DFT results

CoF3 (cobalt trifluoride) (space group Imma, orthorhombic) was studied in r²SCAN+rVV10, where its volume equals 15 Å³ per atom. When CoF3 (R-3c) is measured, the volume is 12.09 Å³/atom (diffraction).

BiEuLi (space group Pnma, orthorhombic) was studied in r²SCAN+rVV10, where its volume equals 27 Å³ per atom.

Within r2SCAN, La2ZnTiO6 (space group P21/c) is found to have a volume of 12 Å³ per atom. Measurements on it find a volume of 12.33 Å³/atom (diffraction).

Within PBE, BrH3Mn2O3 (space group P1, triclinic) is found to have a volume of 15 Å³ per atom.